Computed values

Q: What does DFT-r2SCAN give for Fe8 Ge1 Si1 Y2 (Immm)?
A: The electronic density of states near the Fermi level (within about 0.4 eV) is 0.648 states/eV per atom, the electron spin polarization in an energy window around EF is -22.85 % and the maximum local spin moment is 2.439 μB.

Task: estimate the optB88-vdW result for C1 N5 Nb1 Ta1 W4 (Pm).
Answer: electronic density of states near the Fermi level (within about 0.4 eV) 0.370 states/eV per atom

Q: What does LAK give for monoclinic Cr5Te8?
A: The electronic density of states near the Fermi level (within about 0.4 eV) is 0.307 states/eV per atom, the electron spin polarization in an energy window around EF is 50.58 % and the maximum local spin moment is 3.378 μB.

Q: What does rVV10 give for Nb2 S1 Se1 Te2 (P3m1) (P3m1 order with 0% unlike pairs)?
A: The electronic density of states near the Fermi level (within about 0.4 eV) is 0.787 states/eV per atom.

Task: estimate the DFT-r2SCAN result for S5 Se2 Sn7 (C2/m) (on the lattice of Cd7S5Se2).
Answer: electronic density of states near the Fermi level (within about 0.4 eV) 0.113 states/eV per atom

Q: What does DFT (LDA) give for MnIr3O8 (R-3m)?
A: The electronic density of states near the Fermi level (within about 0.4 eV) is 0.699 states/eV per atom, the electron spin polarization in an energy window around EF is 1.25 % and the maximum local spin moment is 2.525 μB.

Task: estimate the DFT-r2SCAN result for Al1 Cu10 Pt1 (P-62m) (on the lattice of Cu10AlIn).
Answer: electronic density of states near the Fermi level (within about 0.4 eV) 0.348 states/eV per atom

Q: What does WC give for In1 Ni2 Sn3 (P42/mcm)?
A: The electronic density of states near the Fermi level (within about 0.4 eV) is 0.377 states/eV per atom.

Task: estimate the BLYP result for TaIrSi (Pnma).
Answer: electronic density of states near the Fermi level (within about 0.4 eV) 0.322 states/eV per atom

Q: What does DFT (LDA) give for HfGa2-type TiAl2 (+1.5% biaxial strain in the (001) plane, other dimensions held)?
A: The electronic density of states near the Fermi level (within about 0.4 eV) is 0.478 states/eV per atom.

Task: estimate the DFT (LDA) result for Bi1 Pd2 Y1 (P4/mmm) (P4/mmm order with 67% unlike pairs) (remark: doubtful).
Answer: electronic density of states near the Fermi level (within about 0.4 eV) 0.512 states/eV per atom

Task: estimate the MS2 result for LaTeO (Cmce) (+1.5% biaxial strain in the (001) plane).
Answer: electronic density of states near the Fermi level (within about 0.4 eV) 0.197 states/eV per atom

Task: estimate the OFR2 result for Pt3Pb7 (Im-3m).
Answer: electronic density of states near the Fermi level (within about 0.4 eV) 0.500 states/eV per atom

Task: estimate the DFT-PBEsol result for Cu3 O4 Sr1 (Pm-3n) (on the lattice of CaCu3O4).
Answer: electronic density of states near the Fermi level (within about 0.4 eV) 0.398 states/eV per atom

Q: What does DFT-PBEsol give for Ag2 B1 (Immm) (at 4 GPa)?
A: The electronic density of states near the Fermi level (within about 0.4 eV) is 0.408 states/eV per atom.

Q: What does HISS give for La1 Ni3 Pd1 Pt1 (Imma)?
A: The electronic density of states near the Fermi level (within about 0.4 eV) is 0.550 states/eV per atom.

Q: What does DFT-r2SCAN give for In5 Ru6 Sn1 (Cmmm) (-2% biaxial strain in the (001) plane)?
A: The electronic density of states near the Fermi level (within about 0.4 eV) is 0.876 states/eV per atom, the strain energy per atom is 11.13 meV atom⁻¹ and the half-trace of the in-plane stress tensor (compression negative) is -5.443 GPa.

Q: What does SOGGA give for TiV2CrN4 (Imma) (Imma order with 62% unlike pairs) (remark: doubtful)?
A: The electronic density of states near the Fermi level (within about 0.4 eV) is 0.620 states/eV per atom, the electron spin polarization in an energy window around EF is -10.84 % and the maximum local spin moment is 2.070 μB.

Q: What does TASK give for tungsten oxydichloride (C2/m)?
A: The electronic density of states near the Fermi level (within about 0.4 eV) is 0.227 states/eV per atom.

Q: What does DFT (LDA) give for Cu4 In1 Mn1 (F-43m) (spins tetrahedral)?
A: The electronic density of states near the Fermi level (within about 0.4 eV) is 0.503 states/eV per atom and the maximum local spin moment is 3.539 μB.
In the lab, Cu4 In1 Mn1 (P63mc) shows an ordered moment of 4.5 μB (for Mn, at 22 K, by neutron diffraction).

Q: What does BEEF-vdW give for Ga6 Ir1 Se1 Te1 (P-62c) (remark: doubtful)?
A: The electronic density of states near the Fermi level (within about 0.4 eV) is 0.318 states/eV per atom.

Task: estimate the DFT-PBEsol result for Ga3 In3 P1 Sb5 (Pmm2) (-3.6% biaxial strain in the (001) plane).
Answer: electronic density of states near the Fermi level (within about 0.4 eV) 0.370 states/eV per atom, strain energy per atom 14.88 meV atom⁻¹ and half-trace of the in-plane stress tensor (compression negative) -2.547 GPa

Q: What does DFT-PBEsol give for NbWMn4 (P-3m1) (remark: doubtful: the average over energy may be far from the value at the Fermi level itself, and can even change the other way)?
A: The electronic density of states near the Fermi level (within about 0.4 eV) is 1.369 states/eV per atom.

Q: What does DFT (LDA) give for Pt3 S4 Se4 Sn1 (P3m1) (at 2 GPa)?
A: The electronic density of states near the Fermi level (within about 0.4 eV) is 0.202 states/eV per atom.

Task: estimate the WC result for Nb3 Pt4 Si4 W1 (Pm).
Answer: electronic density of states near the Fermi level (within about 0.4 eV) 0.552 states/eV per atom

Task: estimate the DFT-r2SCAN result for Al1 Au8 Zn2 (C2/m).
Answer: electronic density of states near the Fermi level (within about 0.4 eV) 0.260 states/eV per atom

Task: estimate the N12 result for AgCuHgGeTe4 (Ama2).
Answer: electronic density of states near the Fermi level (within about 0.4 eV) 0.422 states/eV per atom

Q: What does optPBE-vdW give for TiCr2Ag9 (P4/mmm) (on the lattice of TiCr2Pt9)?
A: The electronic density of states near the Fermi level (within about 0.4 eV) is 0.581 states/eV per atom, the electron spin polarization in an energy window around EF is 8.47 % and the maximum local spin moment is 3.754 μB.

Q: What does DFT (LDA) give for Ni1 Se4 W1 (P2/c) (-1.5% uniaxial strain along [100])?
A: The electronic density of states near the Fermi level (within about 0.4 eV) is 0.666 states/eV per atom.

Task: estimate the DFT-PBEsol result for Co3 V1 (P63/mmc) (-3% biaxial strain in the (0001) plane) (remark: doubtful: the average over energy may be far from the value at the Fermi level itself, and can even change the other way).
Answer: electronic density of states near the Fermi level (within about 0.4 eV) 0.958 states/eV per atom

Q: What does DFT-r2SCAN give for Au1 Ge1 Sm1 (Cmc21)?
A: The electronic density of states near the Fermi level (within about 0.4 eV) is 1.012 states/eV per atom and the maximum local spin moment is 5.240 μB.

Task: estimate the DFT-r2SCAN result for Ge1 Si3 Te4 Ti2 Zr2 (C2).
Answer: electronic density of states near the Fermi level (within about 0.4 eV) 0.223 states/eV per atom